Computed values

* cubic GaBi (gallium bismuthide) (space group No. 216), lattice parameters set to GaSb values: PBE+D3 isotropic aggregate VP 3.443 km s⁻¹, transverse sound velocity vt of the polycrystalline aggregate 1.680 km s⁻¹, θD^el 181.6 K
* tetragonal SiWO5 (space group No. 107), at a pressure of 9 GPa: PBE lattice constant a 4.903 angstrom, unit-cell edge length c 8.275 angstrom, density ρ 4.874 g/cm³, ⟨dNN⟩ 1.695 angstrom, average Si-site bond length (5 nearest neighbors) 1.686 angstrom
* monoclinic ordered Mg0.5Zn0.5SiO3 (space group No. 8), +1.5% equibiaxial strain in (100), other strain components zero: LDA strain energy 6.197 meV/atom, mean in-plane normal stress in the tension-positive convention 6.542 GPa
* hexagonal CoRu3 (space group No. 187): rSCAN (remark: doubtful) density of states N(E) averaged over approximately EF ± 0.2 eV 1.222 states/eV per atom, ⟨vF⟩ 3.952 10⁵ m/s
* rhombohedral B6N5P (space group No. 146), -3.6% equibiaxial strain in (0001), other strain components zero: PBEsol lowest optical phonon frequency at Γ (imaginary shown as negative) 378.7 cm^-1, orientationally averaged electronic relative permittivity εr,∞ 5.690, static refractive index n(0) averaged over directions 2.385, Δn (ne − no) 0.092
* orthorhombic ordered NiGe0.5Si0.5 (space group No. 25), -1% (001) biaxial strain: WC theoretical band gap Eg 0.00 eV
* hexagonal Pd6GeSi2 (space group No. 189): PBE+SOC density of states N(E) averaged over approximately EF ± 0.2 eV 0.214 states/eV per atom
* Sn2S3Se (space group P3m1): PBE+D3(BJ) effective mass of electrons 0.34 m_0
* monoclinic La2Ir2Ga3Sb3 (space group No. 8): PET-MAD-S 1.6 (machine-learned potential) lowest optical phonon frequency at Γ (imaginary shown as negative) 53.73 cm^-1
* 1:2 ordered perovskite barium magnesium niobate, at a pressure of 10 GPa: r2SCAN theoretical minimum direct band gap 3.537 eV
* rhombohedral Pt3Cu3Al2 (space group No. 166), lattice parameters set to Ag3Cu3Al2 values: vdW-DF-cx density of states N(E) averaged over approximately EF ± 0.2 eV 0.371 states/eV per atom
* rhombohedral ScB5N6 (space group No. 155), at a pressure of 0.5 GPa: PBE+D3(BJ) (remark: doubtful) harmonic average of the effective mass of holes over crystal directions 2.728 m_0
* tetragonal KLaHf2Se6 (space group No. 123): MACE-MPA-0 (machine-learned potential) second-order elastic constant C44 15.16 GPa, VRH Poisson's ratio 0.321, isotropic aggregate VP 3.874 km s⁻¹, transverse sound velocity vt of the polycrystalline aggregate 1.990 km s⁻¹, θD^el 218.5 K
* orthorhombic ordered Cd0.25Hg0.5Zn0.25Te (space group No. 25), under uniaxial strain of +2.4% in the [001] direction: MACE-MPA-0+D3(BJ) (machine-learned potential) strain energy 1.284 meV/atom, stress along the uniaxial loading direction (positive for tension) 0.537 GPa
* trigonal ordered Si0.5Ge0.5 (space group No. 164), under uniaxial strain of -4.5% in the [0001] direction: PBEsol lowest optical phonon frequency at Γ (imaginary shown as negative) 53.51 cm^-1
* Li2NiAs2 (space group Cmcm): MACE-MPA-0 (machine-learned potential) compression modulus 34 GPa
* rhombohedral ZrMoN2 (space group No. 166), lattice parameters set to TiMoN2 values: PBE density of states N(E) averaged over approximately EF ± 0.2 eV 0.429 states/eV per atom, ⟨vF⟩ 6.197 10⁵ m/s
* monoclinic TiGeSiO6 (space group No. 3): PBEsol formation energy -2.52 eV/atom
* monoclinic HfSnO4 (space group No. 13), -1.2% (010) biaxial strain: PBE lattice constant a 5.614 angstrom, cell length b 5.762 angstrom, unit-cell edge length c 5.952 angstrom, density ρ 7.094 g/cm³, ⟨dNN⟩ 2.063 angstrom, shortest Hf–neighbor distance in the first coordination shell 2.052 angstrom
* SiO2 (space group P6222), +3% biaxial strain in the (10-10) plane: PBE theoretical minimum direct band gap 5.395 eV; vs experiment: unstrained SiO2 (P42/mnm): optical gap 8.75 eV (single crystal, 290 K, optical absorption threshold)
* monoclinic ordered GeS0.25Se0.5Te0.25 (space group No. 6), +2% equibiaxial strain in (001), other strain components zero: HSE06@PBE theoretical minimum direct band gap 1.279 eV
* CoCrCl6, sheet, uniaxial ε = +2% along the shortest lattice translation: LDA valence band maximum below the vacuum level 6.37 eV
* cubic SrTiO3 (space group Pm-3m), +1.6% uniaxial strain along [110]: PET-MAD-S 1.6 (machine-learned potential) strain energy 2.610 meV/atom, stress along the uniaxial loading direction (positive for tension) 4.355 GPa
* hexagonal AuAlS2 (space group No. 194): PBEsol+D3 effective mass of electrons 0.33 m_0
* trigonal Cs2AgCrCl6 (space group No. 164), under uniaxial strain of +1% in the [11-20] direction: PBE lattice constant a 7.378 angstrom, unit-cell edge length c 6.640 angstrom, density ρ 3.364 g/cm³, ⟨dNN⟩ 2.677 angstrom, shortest Cl–neighbor distance in the first coordination shell 2.384 angstrom, distance from Cl to its farthest first-shell neighbor 2.385 angstrom
* rhombohedral Si2CGe (space group No. 160), under uniaxial strain of +1% in the [0001] direction: GFN1-xTB (tight binding) density of states N(E) averaged over approximately EF ± 0.2 eV 0.131 states/eV per atom, strain energy 1.216 meV/atom, stress along the uniaxial loading direction (positive for tension) 2.188 GPa
* matlockite-type BaFI (space group No. 129), under uniaxial strain of -1.5% in the [110] direction: r2SCAN theoretical band gap Eg 4.50 eV
* rhombohedral Ru2Cu3 (space group No. 166): PBEsol theoretical band gap Eg 0.00 eV
* CsLaNF (space group R3m), -1.5% uniaxial strain along [11-20]: PBE unit-cell edge length c 21.57 angstrom, density ρ 5.521 g/cm³, ⟨dNN⟩ 2.666 angstrom, shortest La–neighbor distance in the first coordination shell 2.396 angstrom, distance from La to its farthest first-shell neighbor 2.412 angstrom, average transverse strain 0.438 %
* rhombohedral ordered Cd0.2Zn0.8S0.8Te0.2 (space group No. 160), -2% (0001) biaxial strain: Stillinger-Weber (force field) mean atomic volume 22.2 Å3/atom
* trigonal HfNbCN (space group No. 156): SevenNet-l3i5 (machine-learned potential) mean atomic volume 11.7 Å3/atom
* tetragonal perovskite strontium stannate: MACE-MPA-0+D3(BJ) (machine-learned potential) formation energy -2.51 eV/atom